With PBE+D3(BJ), we obtain for Hf3Te4 (R-3m) (biaxially strained by +1.5% in the (0001) plane) a density of states within about 0.2 eV of the Fermi energy of 0.769 states/eV per atom and a mean in-plane stress (negative in compression) of 1.434 GPa.
Calculations on B2NP (R-3m) with LDA yield a volume of 7.5 A^3/atom.
With PBEsol, we obtain for In3AlO6 (R3) (ε_[1-100] = -0.75%, uniaxial) an E_strain of 0.498 meV/atom and a σ (uniaxial, tension positive) of -1.688 GPa.
Calculations on Cu2Mn2AsPb (P4mm) with PW91 yield a calculated electronic band gap of 0.00 eV.
Calculations on Ge5Si3 (P3m1) (ε_[11-20] = -1.6%, uniaxial) with PBEsol0 yield a calculated lowest direct bandgap of 1.597 eV.
With r2SCAN, we obtain for InGaAlP3 (Cm) a volume of 22.0 A^3/atom.
Calculations on GaAlO3 (R3c) with MACE-MPA-0 (machine-learned potential) yield a volume of 9.3 A^3/atom.
Calculations on Cu3Au-type TiPt3 with PBE (remark: doubtful) yield a density of states within about 0.2 eV of the Fermi energy of 0.371 states/eV per atom.
With PBE+D3(BJ), we obtain for CdTe (biaxially strained by -2.4% in the (001) plane) a lowest optical-branch frequency at the BZ center (negative for an imaginary mode) of 148.5 cm-1.
Calculations on NbSSe (P-6m2) (P-6m2 order with 35% unlike pairs) with LDA (remark: doubtful: it includes the strain energy of another functional's geometry) yield a total energy with respect to the P3m1-ordered phase of 0.291 meV/atom.
Calculations on Sr4MoFe3O12 (P4/mmm) with PET-OMat-S (machine-learned potential) yield a volume of 12.4 A^3/atom.
With PBEsol, we obtain for SiO2 (I41/amd) (remark: without LO-TO splitting) a top zone-centre optical mode of 922 cm-1. As measured, SiO2 (P42/mnm) has a highest zone-centre phonon of 966.2 cm⁻¹ (Raman).
Calculations on a sheet of AlBAs2 with PBEsol yield a formation energy per atom of 0.47 eV per atom.
With LDA, we obtain for RbBr (Pm-3m) (applied [001]–[110] shear of +4.5%) a nearest-neighbor distance averaged over all atoms of 3.361 Å, a shortest Br–neighbor distance in the first coordination shell of 3.361 Å and a maximum first-shell bond length around bromine of 3.506 Å.
With r2SCAN, we obtain for YGaO3 (R-3) (R-3 order with 43% unlike pairs) a volume of 12.6 A^3/atom.
Calculations on TaAu7 (Im-3m) with EAM (force field) (remark: doubtful: the cell is unstable against strain in DFT) yield a Voigt–Reuss–Hill shear modulus of 17.79 GPa, a Young's modulus (Voigt–Reuss–Hill average) of 51.40 GPa, an elastic modulus C11 of 155.6 GPa, an elastic modulus C12 of 154.2 GPa and an elastic modulus C44 of 56.10 GPa.
With PBE, we obtain for Pb3ZrTi2O9 (Pmm2) a calculated electronic band gap of 2.18 eV.
With PBEsol, we obtain for TaC (R-3m) a density of states within about 0.2 eV of the Fermi energy of 0.298 states/eV per atom and an average vF of 3.070 10⁵ m/s.
Calculations on Si2CGe (Cm) (biaxially strained by -2.4% in the (010) plane) with GFN1-xTB (tight binding) yield a volume of 15.7 A^3/atom.
With PBE, we obtain for C15 TaV2 (Fd-3m) (+1.5% uniaxial strain along [001]) a volume of 15.2 A^3/atom. In experiments on unstrained TaV2 (Fd-3m), the volume is 15.29 Å³/atom (diffraction).
Calculations on BiSbTe3 (Cc) (under 0.5 GPa pressure) with PBE yield a volume of 34.7 A^3/atom.
With MACE-MPA-0 (machine-learned potential), we obtain for Pt3Ni5Si4 (P3m1) a volume of 12.7 A^3/atom.
Calculations on FeCoB2 (Pmc21) (ε_[001] = +1.6%, uniaxial) with MACE-MPA-0 (machine-learned potential) yield an E_strain of 1.595 meV/atom and a σ (uniaxial, tension positive) of 4.073 GPa.
With PBE, we obtain for Sc2InGaO6 (R3) (remark: without LO-TO splitting) a top zone-centre optical mode of 616 cm-1.
Calculations on Al3V3N8 (R-3m) with LDA yield a calculated lowest direct bandgap of 0.346 eV.
Calculations on Co3PdMn2 (P3m1) with PBEsol yield a formation energy per atom of 0.11 eV per atom.
With GFN1-xTB (tight binding), we obtain for Ga5AlN6 (P31m) (ε_[11-20] = -2%, uniaxial) an E_strain of 2.349 meV/atom and a σ (uniaxial, tension positive) of -2.925 GPa.
Calculations on stannite Cu2ZnGeSe4 (under 4 GPa pressure) with r2SCAN yield a calculated electronic band gap of 0.27 eV. Measurements on Cu2ZnGeSe4 (tetragonal) at ambient pressure find a band gap of 1.63 eV.
With r2SCAN, we obtain for cubic SrZrO3 (Pm-3m) (at 4.5 GPa) a Voigt-Reuss-Hill Poisson ratio ν_VRH of 0.265, a polycrystalline longitudinal elastic wave velocity vl of 7.723 km s⁻¹, a S-wave velocity of the polycrystalline material of 4.366 km s⁻¹ and a θD from elastic constants of 601.2 K. When SrZrO3 (Pnma) at ambient pressure is measured, the Poisson's ratio is 0.25.
Calculations on Ga2AlNSb2 (I-4m2) with PET-MAD-S 1.6 (machine-learned potential) yield a formation energy per atom of 0.08 eV per atom.
With r2SCAN, we obtain for Sn2SeTe (P4mm) (remark: doubtful: it includes the strain energy of another functional's geometry) a formation energy per atom of 0.22 eV per atom.
With EAM (force field), we obtain for WMo (Cmmm) (biaxially strained by +1.5% in the (010) plane) an E_strain of 10.88 meV/atom and a mean in-plane stress (negative in compression) of 7.119 GPa.